Computed values

Q: What does r2SCAN give for In6TiHfSc4 [I4/mmm] (remark: doubtful: two programs disagree under PBEsol)?
A: The magnetic moment per atom is 0.28 μB/atom.

Task: estimate the r2SCAN result for V4SiTe8 [F-43m].
Answer: magnetic moment per atom 0.60 μB/atom

Task: estimate the rVV10 result for WRe2S5Te [P3m1] (remark: doubtful).
Answer: magnetic moment per atom 0.04 μB/atom

Q: What does PBEsol+U give for InVF3 [Pm-3m] (-3% biaxial strain in the (111) plane, other dimensions held)?
A: The magnetic moment per atom is 0.00 μB/atom.

Q: What does N12 give for Al3Mn2 [I4/mmm]?
A: The magnetic moment per atom is 0.52 μB/atom.

Q: What does HSE06+D3(BJ) give for MoVSe3Te [P3m1] (on the lattice of TaMoSe3Te)?
A: The magnetic moment per atom is 0.17 μB/atom.

Q: What does HSE06 give for GaFeMn2 [F-43m] (-3% biaxial strain in the (001) plane)?
A: The magnetic moment per atom is 2.75 μB/atom.
Experimentally, unstrained GaFeMn2 (tetragonal Heusler (D0_22-type), I4/mmm) has a saturation moment per atom of 0.1775 μB (5 K, magnetometry).

Q: What does WC give for NiCo2W [P4/mmm] (on the lattice of TiCo2Ni)?
A: The magnetic moment per atom is 0.00 μB/atom.

Q: What does MS-B86bl give for MgTaCo2 [P4/mmm] (+1.6% biaxial strain in the (001) plane, other dimensions held)?
A: The magnetic moment per atom is 0.36 μB/atom.

Task: estimate the r2SCAN result for NiAu [P4/nmm] (at 6 GPa).
Answer: magnetic moment per atom 0.31 μB/atom

Task: estimate the optB86b-vdW result for Cu2CoBaO4 [P4/mmm].
Answer: magnetic moment per atom 0.22 μB/atom

Task: estimate the r2SCAN result for FeBaO3 [Pm-3m] (-2.25% biaxial strain in the (001) plane).
Answer: magnetic moment per atom 0.80 μB/atom
In the lab, unstrained FeBaO3 (cubic perovskite, Pm-3m) shows a saturation moment per atom of 0.7 μB (powder, in a saturating field, magnetisation).

Q: What does r2SCAN give for DyTi2Co2 [I4/mmm] (+1.5% uniaxial strain along [100])?
A: The magnetic moment per atom is 1.02 μB/atom.

Q: What does AM05+U give for AlVCdO4 [Imma]?
A: The magnetic moment per atom is 0.29 μB/atom.

Q: What does r2SCAN give for R-phase BFO?
A: The magnetic moment per atom is 0.00 μB/atom.
Experiment gives BiFeO3 (perovskite) a saturation moment per atom of 0.01 μB (in a saturating field, 5 K, weak ferromagnetism of canted antiferromagnet, epitaxial film, SQUID magnetometry).

Task: estimate the PBEsol+SOC result for GaCo3Mg2 [R-3m] (-1% biaxial strain in the (0001) plane).
Answer: magnetic moment per atom 0.63 μB/atom